Calculated properties

aluminum nitride (P63/mmc)
functional: PBEsol
volume: 8.5 Å³ per atom
experimental value: AlN (P63mc): volume 10.43 Å³/atom (diffraction)

LaMo5 (P4/mmm)
functional: BEEF-vdW
volume: 18.4 Å³ per atom

TaMo8 (I4/mmm), external pressure of 1.5 GPa
functional: PBEsol
volume: 15.5 Å³ per atom

RhIn2 (I4/mcm)
functional: PBEsol
elastic Debye temperature: 261.6 K